DFT results

formula; space group; system; theory; result; experimental value
AlGaTe2; -; sheet; r2SCAN; electron affinity χ 3.5 eV; -
K2Ga3; I4/mmm; neutral Ga vacancy (5-fold site), 30-atom cell, K-rich; r2SCAN; E_f 1.0 eV; -
B11 TiAg; -; -; PBEsol; ΔE_f -0.1 eV/atom; formation enthalpy = -3.199 kJ/mol, or -0.01658 eV/atom (powder, direct synthesis calorimetry)
SiO2; C2, No. 5; neutral missing silicon atom (site 1 of 3), supercell of 24 atoms, under silicon-rich conditions; PBEsol; E_f 15.8 eV; -